crystal; space group; theory; energy of formation [eV per atom]; experiment
tetragonal Mg2Ge; P4/nmm, No. 129; r2SCAN; -0.22; Mg2Ge (Fm-3m): formation enthalpy -120 kJ/mol (most negative of the published measurements)
YCuC; C2/m; r2SCAN; -0.29; -